Simulation summary

orthorhombic MgSiN2 in Pna21, (100) surface, 10.6 Å film by GGA-PBE → electron affinity 2.7 eV
(11$\bar{2}$0) Al$_{2}$NP surface in R3m, 3.4 Å thick by HSE → electron affinity 2.9 eV
Al5PAs4 in R3m, (11-20) surface, 4.0 Å film by GGA-PBE → electron affinity 3.7 eV
HfPt$_{2}$S$_{6}$ in C2/m, ultrathin sheet, thickness of 2 layers by GGA-PBE → electron affinity 4.9 eV
(10$\bar{1}$0) ScAlN$_{2}$ surface in R$\bar{3}$m, 5.3 Å thick by HSE → electron affinity 3.4 eV
(100) In$_{3}$PAsSb surface in Imm2, 4.4 Å thick by vdW-DF-cx → electron affinity 3.7 eV
Cu2O in Pn-3m, (111) surface, 4.9 Å film by HSEsol → electron affinity 4.1 eV; vs lab value: Cu2O (cuprite, Pn-3m): electron affinity = 3.3 eV (approximate)
Pb4SO3, sheet by GGA-PBE → electron affinity 2.6 eV
alpha-SnO in P4/nmm, ultrathin sheet, thickness of 3 layers by LDA → electron affinity 3.9 eV; vs lab value: SnO (P4/nmm): electron affinity = 3.8 eV (printed film about 4 nm thick, UPS)
(10$\bar{1}$0) wurtzite AlAs surface in P6$_{3}$mc, 14.0 Å thick by rSCAN → electron affinity 3.8 eV; vs lab value: AlAs (zincblende, F-43m): electron affinity = 3.5 eV (298 K)
alpha-quartz BeF2 in P3121, (0001) surface, 10.6 Å film by LDA → electron affinity 2.6 eV
rock-salt MgS in Fm-3m, (110) surface, 7.3 Å film by GGA-PBEsol → electron affinity 3.4 eV
orthorhombic GeS in Pnma, sheet, 3 layers by LDA → electron affinity 3.9 eV; vs lab value: GeS (Pnma): electron affinity = 4.11 eV (photoemission ionisation energy minus band gap)
GeHfO$_{3}$, ultrathin sheet by MS2 → electron affinity 3.0 eV
(001) wolframite-type MgWO$_{4}$ surface in P2/c, 10.0 Å thick by GGA-PBE → electron affinity 4.2 eV
ZrO$_{2}$, film, in (100) orientation,, thickness of about 8 Å, with substitution of the outermost O by S by GGA-PBEsol → electron affinity 5.2 eV
GeSiO4 in P21, (001) surface, 14.1 Å film by GGA-PBEsol → electron affinity 5.2 eV
(11$\bar{2}$0) AlGa$_{2}$As$_{3}$ surface in P3m1, 4.0 Å thick by LDA → electron affinity 3.7 eV
(11$\bar{2}$0) MoSi$_{3}$C$_{4}$ surface in P3m1, 6.2 Å thick by GGA-PBEsol → electron affinity 4.9 eV
(0001) α-quartz SiO$_{2}$ surface in P3$_{2}$21, 5.5 Å thick by r²SCAN → electron affinity 4.4 eV; vs lab value: SiO2 (phase not stated): electron affinity = 0.9 eV
(0001) β-Si$_{3}$N$_{4}$ surface, 4.3 Å thick by PBEsol+D3(BJ) → electron affinity 4.6 eV; vs lab value: Si3N4 (amorphous): electron affinity = 2.1 eV
(11$\bar{2}$0) MgZnSSe surface in P3m1, 12.1 Å thick by HSE06@PBE → electron affinity 3.4 eV
GaTe in R3m, ultrathin sheet, thickness of 2 layers by rev-vdW-DF2 (remark: doubtful) → electron affinity 4.2 eV
In$_{2}$SeS in P3m1, ultrathin sheet, thickness of 3 layers by HSE06@PBE (remark: doubtful) → electron affinity 4.6 eV
Sb$_{4}$S$_{3}$SeTe$_{2}$, ultrathin sheet by r²SCAN+D3(BJ) (remark: doubtful) → electron affinity 4.4 eV
Mo$_{3}$Se$_{2}$STe$_{3}$, ultrathin sheet by GGA-PBEsol (remark: doubtful) → electron affinity 3.4 eV
(010) ottemannite Sn$_{2}$S$_{3}$ surface in Pnma, 5.7 Å thick by HSE06@PBE → electron affinity 4.0 eV; vs lab value: Sn2S3 (Pnma): electron affinity = 3.56 eV (single crystal, 300 K, XPS and IPES)
(111) vacancy-ordered double perovskite Cs$_{2}$HfCl$_{6}$ surface, 6.0 Å thick by HSE06@PBE → electron affinity 1.9 eV
(100) Pb$_{5}$S$_{4}$Se surface in I4/mmm, 4.2 Å thick by vdW-DF-C09 → electron affinity 3.1 eV
(10$\bar{1}$0) In$_{6}$AsP$_{2}$Sb$_{3}$ surface in P31m, 13.4 Å thick by r²SCAN+D4 → electron affinity 4.2 eV
In$_{3}$GaTeSe$_{3}$ in Cm, ultrathin sheet, thickness of 2 layers by optB88-vdW (remark: doubtful) → electron affinity 4.9 eV
WS2 in P63/mmc, sheet, 1 layer by PBE+D3(BJ) → electron affinity 3.8 eV; vs lab value: WS2 (R3m): electron affinity = 3.62 eV (film, 1 layer, inverse photoemission with UPS)